Simulation summary

MACE-MPA-0 (machine-learned potential) gives Ca$_{2}$PF (Pmmn, #59) (+1% biaxial strain in the (001) plane) an E$_{strain}$ of 1.263 meV per atom and a mean in-plane stress (negative in compression) of 0.929 GPa.
r²SCAN gives Rh$_{2}$CuAl$_{2}$ (P3m1, #156) a resistivity ρ at 300 K of 23.2 μΩ·cm.
HSE06 gives AlNb2W3 (P4/mmm) (remark: without LO-TO splitting) a top zone-centre optical mode of 346 cm⁻¹.
MACE-MPA-0 (machine-learned potential) predicts that orthorhombic ZnGeN2 (Pna21) (+1.5% biaxial strain in the (001) plane) has an E$_{strain}$ of 6.280 meV per atom and a mean in-plane stress (negative in compression) of 5.503 GPa.
r²SCAN gives rock salt tin selenide an atomic volume of 27.3 Å^3/atom. Measurements on it find a volume of 27.27 Å³/atom (diffraction).
LDA predicts that MgLaNi$_{2}$Sb$_{2}$ (P-3m1, #164) has an E$_{form}$ of -0.68 eV per atom.
PET-OMat-S (machine-learned potential) predicts that CaMg$_{2}$Ag$_{2}$ (I4/mmm, #139) (-1% biaxial strain in the (100) plane) has an E$_{strain}$ of 0.405 meV per atom and a mean in-plane stress (negative in compression) of -0.288 GPa.
HSE06 gives MnPt3O6 (Cmmm) (remark: not the ground state) an E$_{form}$ of -0.86 eV per atom.
EAM (force field) gives CoPt$_{4}$Ni (P4/mmm, #123) (+1.5% uniaxial strain along [100]) (remark: without LO-TO splitting) a top zone-centre optical mode of 236 cm⁻¹.
PBEsol gives ordered Cs$_{0.5}$Rb$_{1.5}$CuO$_{2}$ (Amm2, #38) an E$_{form}$ of -1.01 eV per atom.
PBEsol gives LiMgAu$_{2}$ (Cmmm, #65) (remark: doubtful: it relaxed to a cell whose proportions differ from the given one's by over 8%) an electronic density of states near the Fermi level (within about 0.4 eV) of 0.268 states/eV per atom and a highest Γ-point phonon frequency of the simulation cell of 385.1 cm⁻¹.
TASK gives FrLuTe$_{2}$ (P6$_{3}$/mmc, #194) an electron effective mass m* of 0.48 mₑ.